Calculated properties

Task: estimate the HISS result for tetragonal BaCu2As2 (P4/nmm) (keeping the BaCu2Sb2 lattice).
Answer: theoretical VBM–CBM gap 0.00 eV

Task: estimate the DFT (LDA) result for InGaSSe (Cm) (-2.25% biaxial strain in the (001) plane, other dimensions held).
Answer: theoretical VBM–CBM gap 1.15 eV

Task: estimate the DFT-HSE06 result for rhombohedral TlLaTe2 (R3m) (keeping the KLaTe2 lattice).
Answer: theoretical VBM–CBM gap 1.62 eV

Task: estimate the DFT-r2SCAN result for Sc2InN3 (Immm) (-0.8% biaxial strain in the (010) plane).
Answer: theoretical VBM–CBM gap 1.57 eV

Task: estimate the GW (G₀W₀@HSE06) result for tetradymite-type Sb2SeTe2 (applied [1-100]–[0001] shear of +2.25%).
Answer: theoretical VBM–CBM gap 0.37 eV
Experiment gives unstrained Sb2SeTe2 (R-3m) a band gap of 0.34 eV (296 K, optical transmission).

Q: What does DFT-r2SCAN give for rhombohedral Mg2CdCuS4 (R3m)?
A: The theoretical VBM–CBM gap is 0.00 eV.

Q: What does GW (G₀W₀@HSE06) give for monoclinic Ge4O2SBr2 (C2/m)?
A: The theoretical VBM–CBM gap is 2.12 eV.

Task: estimate the vdW-DF2 result for NiPdP (P-62m).
Answer: theoretical VBM–CBM gap 0.00 eV

Task: estimate the PBEsol+D3(BJ) result for Ga5P3Sb2 (R3m) (+1% biaxial strain in the (11-20) plane).
Answer: theoretical VBM–CBM gap 0.00 eV

Q: What does DFT-PBEsol give for FeCo2Ni5 (P2/m)?
A: The theoretical VBM–CBM gap is 0.00 eV.

Task: estimate the DFT-PBEsol result for cubic YAlF6 (Fm-3m) (biaxial ε_∥ = -1.5%, (001) plane).
Answer: theoretical VBM–CBM gap 7.51 eV

Task: estimate the r²SCAN+D4 result for rhombohedral SbAsN6 (R3).
Answer: theoretical VBM–CBM gap 1.18 eV